First-principles data

Formula & Symmetry & System & Method & Remark & Result & expt. \\
\hline
monoclinic Sc₃AlN₄ & Pm & -3% biaxial strain in the (010) plane & DFT (PBE) & - & first-shell Sc bond distance (max.) 2.210 Å; εzz (z normal to the (010) plane) 3.759 % & - \\
rhombohedral Li₂HfMoO₆ & R3 & - & HSE06@PBE & - & calculated band gap 4.35 eV & - \\
orthorhombic TiIrCoNi & Pmmm & - & SevenNet-l3i5 (machine-learned potential) & - & atomic volume 12.8 Å³ per atom & - \\
Fe4S2TeSe & P-6m2 & - & DFT (PBEsol) & - & heat of formation -0.13 eV per atom & - \\
Ce4AuPdCu2 & Pmmm & - & PET-OMat-S (machine-learned potential) & - & atomic volume 21.4 Å³ per atom & - \\
trigonal W₂SeTe₃ & P3m1 & - & rev-vdW-DF2 & - & atomic volume 25.0 Å³ per atom & - \\
HfZrNbN3 & I4mm & +1.6% biaxial strain in the (001) plane & vdW-DF-cx & - & density of states within about 0.2 eV of the Fermi energy 0.370 states/eV per atom & - \\
rhombohedral InGaPAs & R3m & +1% biaxial strain in the (0001) plane, other dimensions held & DFT (PBE) & - & average nearest-neighbour interatomic distance 2.474 Å; shortest center-to-vertex distance in the Ga coordination polyhedron 2.391 Å; first-shell Ga bond distance (max.) 2.543 Å & - \\
tetragonal Hf₂ZrTiO₈ & P-4m2 & +2.4% biaxial strain in the (001) plane, other dimensions held & PBE0 & - & calculated band gap 4.39 eV & - \\
orthorhombic Hf₂WVO₈ & Cmmm & - & DFT (PBEsol) & - & magnetization M 0.24 μ_B/atom & - \\
rhombohedral Al₂AsP & R3m & - & revPBE & - & calculated minimum direct band gap 2.303 eV & - \\
ZrTe5 & - & sheet, +1.6% biaxial strain in its plane & r2SCAN meta-GGA & - & average nearest-neighbour interatomic distance 2.895 Å; out-of-plane distance between the outermost atoms 5.406 Å; shortest center-to-vertex distance in the Zr coordination polyhedron 2.989 Å; first-shell Zr bond distance (max.) 3.027 Å & - \\
orthorhombic Sc₅In₂N₇ & Immm & Immm order with 29% unlike pairs & DFT-LDA & doubtful: it includes the strain energy of another functional's geometry & relative energy taking the Immm atomic ordering with 48% unlike-species pairs as zero -13.00 meV/atom & - \\
LaLuH6 & R-3m & - & PET-OMat-S (machine-learned potential) & - & atomic volume 9.3 Å³ per atom & - \\
tetragonal Pb₂NbTiO₆ & P4/mmm & - & DFT (PBE) & - & heat of formation -2.15 eV per atom & - \\
In2TeSe & - & sheet, +1% biaxial strain in its plane & DFT (PBEsol) & - & mh* (harmonic average over directions) 0.768 mₑ; strain energy per atom 1.097 meV/atom; avg. in-plane σ2D (tension > 0) 0.315 N/m & - \\
orthorhombic SrInNiO₄ & Pnma & - & PBE+U & - & highest spin moment of any atom 2.070 μB & - \\
tetragonal Zn₄GeSiO₈ & I-4 & - & r2SCAN meta-GGA & - & conduction-band effective mass 0.31 mₑ & - \\
trigonal Cd₃BeSe₂Te₂ & P3m1 & - & SevenNet-l3i5+D3(BJ) (machine-learned potential) & without LO-TO splitting & highest Γ-point phonon frequency 389 cm^-1 & - \\
NbS₂ & - & two-dimensional structure & DFT-LDA & - & WF 6.38 eV & - \\
MoSeTe & - & two-dimensional structure & DFT (PBE) & - & heat of formation -0.47 eV per atom & - \\
rhombohedral Sc₄BN₅ & R-3m & - & DFT (PBEsol) & - & calculated band gap 0.00 eV & - \\
delta-MoC & - & on the lattice of NbC & DFT (PBEsol) & - & magnetization M 0.00 μ_B/atom & - \\
orthorhombic Ta₂W & Fmmm & - & DFT-LDA & - & density of states within about 0.2 eV of the Fermi energy 0.913 states/eV per atom; mean magnitude of the group velocity on the Fermi surface 5.704 10⁵ m/s & - \\
orthorhombic Sc₂InN₃ & Immm & +2.25% shear strain between [100] and [010] & PET-OMAD-S (machine-learned potential) & - & strain energy per atom 2.481 meV/atom; stress in shear 3.024 GPa & - \\
cubic BaSrFeBiO₆ & F-43m & - & SevenNet-0 (machine-learned potential) & not the ground state & atomic volume 14.4 Å³ per atom & - \\
orthorhombic WMoN₂ & Pmm2 & - & PET-OMAD-S (machine-learned potential) & - & softest optical mode frequency at q = 0 (negative if unstable) 123.6 cm^-1 & - \\
tetragonal CuSnO₂ & P4mm & - & MACE-MPA-0 (machine-learned potential) & doubtful: it includes the strain energy of another functional's geometry & heat of formation -0.95 eV per atom & - \\
Ti4CN3 & C2/m & -0.8% uniaxial strain along [100] & DFT (PBEsol) & - & atomic volume 9.4 Å³ per atom & - \\
HfSeO5 & Pnma & - & SevenNet-l3i5 (machine-learned potential) & - & atomic volume 17.6 Å³ per atom & - \\
tetragonal LaLuAl₂O₆ & P4/mmm & - & HSE06@PBE & - & calculated band gap 4.89 eV & - \\
alpha-WP₂ & - & - & AM05 & - & calculated band gap 0.00 eV & WP2 (Cmc21): band gap = 0 eV (a metal, no gap) \\